Computed values

r²SCAN+rVV10 predicts that AlTe$_{2}$Br$_{4}$ (space group I4/mmm) has a formation energy of -0.76 eV per atom.
r²SCAN+rVV10 gives Zr(0001) on LaScO3(100) (orthorhombic perovskite structure) an interfacial separation of 1.38 Å.
r²SCAN+rVV10 predicts that PdP$_{2}$O$_{6}$ (210) (Pmna) with a Sb$_{2}$Te (0001) (P$\bar{3}$m1) overlayer (remark: this method failed a lab check: work of separation) has a separation work of 0.826 J m-2.
DFT (r2SCAN) predicts that δ′-NbN has a bulk elastic modulus of 334 GPa. As measured, NbN (hexagonal epsilon-NbN, P63/mmc) has a bulk modulus of 373.3 GPa (ceramic, 300 K, ultrasonic interferometry).